First-principles data

With HSE06 hybrid DFT, we obtain for AgRbI<sub>2</sub> [No. 164] (at 4 GPa) a computed direct band gap of 3.773 eV. With rev-vdW-DF2, we obtain for rock-salt PbSe [Fm-3m] (+3% uniaxial strain along [110]) a mass density of 8.012 g/cm3, an average nearest-neighbour interatomic distance of 3.081 angstrom, a minimum first-shell distance around Pb of 3.081 angstrom, a maximum distance from Pb to its first-shell neighbors of 3.104 angstrom and a ⟨ε<sub>⊥</sub>⟩ of -0.950 %. In the lab, unstrained PbSe (clausthalite, Fm-3m) shows a density of 8.1 g/cm³ (288 K). With MACE-MPA-0 (machine-learned potential), we obtain for Pb<sub>2</sub>InN [No. 194] an average volume per atom of 24.4 Å³/atom. With GFN1-xTB (tight binding), we obtain for CaF2-type cobalt disilicide (ε_[111] = +3%, uniaxial) a frequency of the lowest Γ-point optical mode (negative values denote imaginary frequencies) of 294.1 cm-1. With DFT-LDA, we obtain for Ge<sub>2</sub>C [No. 44] a mean density of states in a window of roughly ±0.2 eV centred on E<sub>F</sub> of 0.066 states/eV per atom. With DFT (PBEsol), we obtain for yttrium orthoniobate [No. 115] a computed E<sub>g</sub> of 1.65 eV. In the lab, YNbO4 (C2/c) shows a band gap of 4.1 eV (powder, absorption edge and luminescence excitation). With DFT (PBEsol), we obtain for B2 AuZn [Pm-3m] (at 10 GPa) a mean density of states in a window of roughly ±0.2 eV centred on E<sub>F</sub> of 0.229 states/eV per atom, an average Fermi velocity of 14.69 10⁵ m/s, an orientationally averaged unscreened plasma frequency of 9.722 eV and an orientation-averaged ρλ product of 7.872 10⁻¹⁶ Ω m². With DFT (PBE), we obtain for disodium telluride [No. 194] a computed direct band gap of 0.977 eV.